Computed values

Crystal, Symmetry, System, Method, Mean atomic volume [Å³ per atom], measured
VN (vanadium nitride), "P6_3/mmc, no. 194", -, PBE, 8.6, "VN (Fm-3m): volume = 8.82 Å³/atom (293 K, diffraction)"
InAlSe3, P63/mmc, -, PBEsol, 24.1, -
Ag3Au2InSn2, Pm, -2.4% uniaxial strain along [001], PBEsol, 19.9, -
hcp silver, "P6_3/mmc, no. 194", -, PBE, 17.8, volume = 17.81 Å³/atom (diffraction)